| formula | space group | case | experimental value | functional | remark | calculated band gap [eV] |
|---|---|---|---|---|---|---|
| InB2N3 | R-3c | nanosheet, 1 ML | - | PBE+D2 | - | 3.22 |
| wurtzite mercuric selenide | - | (11-20) slab, d_slab = 10.9 Å | bulk HgSe (F-43m): band gap 0.0 eV (zero-gap material) | GGA-PBEsol | - | 0.51 |
| monoclinic zirconium oxide | P21/c | (010) slab, d_slab = 5.2 Å | bulk ZrO2 (P21/c): band gap 5.5 eV | HSE06@PBE | - | 3.65 |
| Ga5P2As3 | Imm2 | - | GaAs0.6P0.4 (alloy, F-43m): band gap 1.91 eV (300 K) | HSE06@PBE | - | 1.72 |
| AlInN2 | P3m1 | (11-20) slab, d_slab = 5.0 Å | Al0.5In0.5N (alloy, wurtzite, P63mc): optical gap 2.56 eV (film, sputtered on sapphire, degenerate n-type 10^20-10^21 cm-3, Burstein-Moss shifted) | GGA-PBE | - | 0.72 |
| Bi2TlRbO4 | C2 | - | - | LDA | doubtful: it relaxed to a cell whose proportions differ from the given one's by over 8% | 0.92 |
| elpasolite AlLiK2F6 | Fm-3m | - | - | PBE0@PBE | - | 10.49 |
| Hg2Na | P6/mmm | (10-10) slab, d_slab = 4.5 Å | bulk Hg2Na (hexagonal, P6/mmm): band gap 0 eV (a metal, no gap) | LDA | - | 0.00 |